{"compound": "Ca2InGaP2", "space_group": "P4mm", "system": "at 3 GPa", "method": "SevenNet-0 (machine-learned potential)", "V/N [Å³/atom]": 23.3}
{"compound": "InGa3NAs3", "space_group": "Pm, No. 6", "system": "+3% biaxial strain in the (010) plane", "method": "SevenNet-0 (machine-learned potential)", "V/N [Å³/atom]": 22.5}
{"compound": "cubic cesium cadmium trichloride", "measured": "CsCdCl3 (P63/mmc): optical gap = 4.75 eV (optical absorption)", "method": "DFT (r2SCAN)", "computed minimum direct energy gap [eV]": 2.963}
{"compound": "Ga4Al4TeSe7", "space_group": "P3m1", "system": "+2% uniaxial strain along [11-20]", "method": "rVV10", "wavenumber of the lowest-lying optical phonon at the Brillouin zone centre (negative if imaginary) [cm^-1]": 11.82}
{"compound": "Na2Rh", "space_group": "Fm-3m, No. 225", "method": "optPBE-vdW", "N(E) within ~0.2 eV of E_F [states/eV per atom]": 2.191, "average band velocity magnitude at E_F [10⁵ m/s]": 1.017, "spin polarisation near the Fermi level [%]": -77.91, "second-order elastic constant C11 [GPa]": 19.53, "second-order elastic constant C12 [GPa]": 13.46, "second-order elastic constant C44 [GPa]": -1.05}
{"compound": "CaPdSn", "space_group": "P4/nmm, No. 129", "method": "hybrid DFT (HSE06)", "N(E) within ~0.2 eV of E_F [states/eV per atom]": 0.498}
{"compound": "rhombohedral BaTiO3", "space_group": "R3m", "system": "at 16 GPa", "measured": "BaTiO3 (R3m) at ambient pressure: volume = 12.83 Å³/atom (diffraction)", "method": "vdW-DF-cx", "V/N [Å³/atom]": 11.8}
{"compound": "OsCuAl", "space_group": "P4/nmm, No. 129", "method": "DFT (PBEsol)", "formation enthalpy [eV atom⁻¹]": -0.19}
{"compound": "KNa2BiBr6", "space_group": "R3, No. 146", "method": "TASK", "remark": "doubtful", "electron band mass [mₑ]": 4.92}
{"compound": "BaScPdCd", "space_group": "R3m", "method": "DFT (PBEsol)", "remark": "without LO-TO splitting", "top zone-centre optical mode [cm^-1]": 218}
{"compound": "InPOS3", "space_group": "P1, No. 1", "method": "DFT (LDA)", "computed band gap [eV]": 2.18}
{"compound": "Ca2Ag2Al", "space_group": "Immm", "method": "BEEF-vdW", "computed band gap [eV]": 0.00}
{"compound": "LaAuMgSb2", "space_group": "P3m1, No. 156", "method": "hybrid DFT (HSE06)", "computed minimum direct energy gap [eV]": 0.650, "shear modulus (VRH average) [GPa]": 22.73, "modulus of elasticity (Hill average) [GPa]": 59.65, "second-order elastic constant C11 [GPa]": 115.2, "second-order elastic constant C12 [GPa]": 38.46, "second-order elastic constant C13 [GPa]": 29.66}
{"compound": "Li5PS", "space_group": "P4/mmm, No. 123", "method": "DFT (r2SCAN)", "computed band gap [eV]": 1.95}
{"compound": "Cu2ZnSnS2Te2", "space_group": "Fmm2, No. 42", "method": "MACE-MPA-0 (machine-learned potential)", "formation enthalpy [eV atom⁻¹]": -0.32}
{"compound": "Lu2GaAl2N5", "space_group": "I-4m2, No. 119", "method": "DFT (PBEsol)", "compression modulus [GPa]": 160}